First-principles data

Calculations on BaPbHf2O6 [Imm2] with RS-DDH+SOC yield a calculated smallest direct gap of 5.101 eV.
With r2SCAN50, we obtain for GaBP2 [R3m] (+3% biaxial strain in the (0001) plane) a calculated band gap of 3.63 eV.
With r2SCAN, we obtain for Al3BN3Sb [P3m1] a density of states within about 0.2 eV of the Fermi level of 0.120 states/eV per atom.
With TM, we obtain for Sr4SbTe2Cl [I4/mmm] (+2.4% biaxial strain in the (100) plane, other dimensions held) an energy relative to the unstrained cell of 9.741 meV/atom and a mean in-plane stress, positive in tension of 1.779 GPa.
Experimentally, unstrained CdS (sphalerite, F-43m) has a band gap of 2.42 eV (298 K). With HSE06, we obtain for zinc-blende cadmium sulfide [F-43m] (+1.5% shear strain between [110] and [001]) a calculated smallest direct gap of 1.869 eV.
Calculations on hexagonal GaTe [P63/mmc] (-2.4% uniaxial strain along [1-100]) with r2SCAN+D3(BJ) yield a lowest optical phonon at the zone centre (negative if imaginary) of 15.68 cm⁻¹.
Calculations on ScCdGaAl [Pmmm] (on the lattice of ScZnGaAl) with r2SCAN (remark: without LO-TO splitting) yield a highest zone-center phonon frequency of 339 cm-1.
Calculations on ZrHf3Al2C2 [P3m1] with vdW-DF2 yield a formation energy of -0.71 eV/atom.
Calculations on K2H2Te [C2/c] with SCAN+rVV10 yield a formation energy of -0.71 eV/atom.
With PBEsol, we obtain for InHI [Immm] a calculated band gap of 1.38 eV.
In the lab, CuFe (alloy, Fm-3m) shows a saturation moment per atom of 1.162 μB (0 K, saturation magnetization). Calculations on CuFe [Cmmm] with PBEsol yield a net magnetic moment of 1.25 μB/atom.
With PBEsol, we obtain for RbBC [P6_3/mmc] an elastic constant C33 of 245.9 GPa, an elastic constant C44 of 48.69 GPa, a Poisson's ratio (Hill average) of 0.185, a longitudinal speed of sound in a polycrystal of 7.239 km/s, a transverse speed of sound in a polycrystal of 4.499 km/s and an elastic Debye temperature of 636.6 K.